First-principles data

Experimentally, Ag2GeO3 (phase not stated) has a band gap of 1.8 eV. According to HSE06 hybrid DFT, Ag2GeO3 in P42/n has a calculated bandgap of 1.27 eV.
According to DFT (PBEsol), Fe3NiP10Se2 in P-1 has a calculated bandgap of 0.00 eV.
At the HSE06 hybrid DFT level, ordered AgInTe1.5Se0.5 in C2 shows a calculated bandgap of 0.95 eV.
At the G0W0 with spin-orbit coupling level, K2ZnI4 in P21 shows a calculated bandgap of 5.25 eV.
At the r2SCAN meta-GGA level, ordered Sr0.5Ca0.5O in R-3m shows a calculated bandgap of 3.90 eV.
At the r2SCAN meta-GGA level, UCrC2 in Pnma shows a calculated bandgap of 0.00 eV.
According to HSE06 hybrid DFT, CsFeAlH6 in C2/m has a calculated bandgap of 3.84 eV.
According to HSE06+D3, HfSe2S in P21/m has a calculated bandgap of 0.89 eV.
According to HSE06 hybrid DFT, Ge2Si in P-62m has a calculated bandgap of 0.74 eV.
At the r2SCAN+rVV10 level, Nb6SnTe in Pm-3 shows a calculated bandgap of 0.00 eV.
As measured, HgO (Pnma) has a band gap of 1.9 eV (powder). At the r2SCAN+D4 level, montroydite (HgO) in Pnma shows a calculated bandgap of 1.58 eV.
At the HSE06 hybrid DFT level, MgZn2As2 in P-3m1 shows a calculated bandgap of 0.69 eV.
At the HSE06 hybrid DFT level, SrSb2Te10 in C2221 shows a calculated bandgap of 0.94 eV.
According to HSE06 hybrid DFT, Li6NiSc2O7 in P-1 has a calculated bandgap of 4.38 eV.
In the lab, YC2 (I4/mmm) shows a band gap of 0 eV (CaC2 type (C11a), body-centred tetragonal, a metal, no gap). At the rev-vdW-DF2 level, α-YC2 shows a calculated bandgap of 0.00 eV.
At the HSE06 hybrid DFT level, AsO2 in Pnma shows a calculated bandgap of 5.52 eV.
When CuInSe2 (I-42d) is measured, the band gap is 1.02 eV (chalcopyrite, 300 K). At the HSE06 hybrid DFT level, α-CuInSe2 shows a calculated bandgap of 0.75 eV.
At the HSEsol level, TeSeO4 in Ima2 shows a calculated bandgap of 4.22 eV.
At the HSE06 hybrid DFT level, ullmannite-type BiIrTe shows a calculated bandgap of 1.02 eV.
According to r2SCANh, HgSi2O5 in P21/c has a calculated bandgap of 4.78 eV.
At the HSE06 hybrid DFT level, GePo in P213 shows a calculated bandgap of 0.58 eV.
According to r2SCAN meta-GGA, Li2BaGa2O2N2 in P42/m has a calculated bandgap of 2.96 eV.
According to r2SCAN+U, pyrochlore Lu2V2O7 in Fd-3m has a calculated bandgap of 0.55 eV.
According to HSE06 hybrid DFT, ZnGaBO4 in R3 has a calculated bandgap of 5.06 eV.
According to HSE06 hybrid DFT, Sb4Te2Se in P-3m1 (remark: without spin-orbit coupling) has a calculated bandgap of 0.00 eV.
At the HSE06 hybrid DFT level, ZrW2N4 in Pmc21 shows a calculated bandgap of 0.25 eV.
According to HSE06 hybrid DFT, B6TeO12 in P6 has a calculated bandgap of 5.69 eV.
According to HSE06 hybrid DFT, YIn2N3 in Cmc21 has a calculated bandgap of 2.22 eV.
At the r2SCAN+rVV10 level, ordered Mg0.5Cd0.5S in P3m1 shows a calculated bandgap of 2.30 eV.
According to HSE06 hybrid DFT, Cs2NaNiPd2RhTe6 in C2/m has a calculated bandgap of 1.06 eV.
At the HSE06 hybrid DFT level, TlNpO4 in P21/c shows a calculated bandgap of 2.85 eV.
At the HSE06 hybrid DFT level, KNaRuOsO6 in R-3 shows a calculated bandgap of 1.42 eV.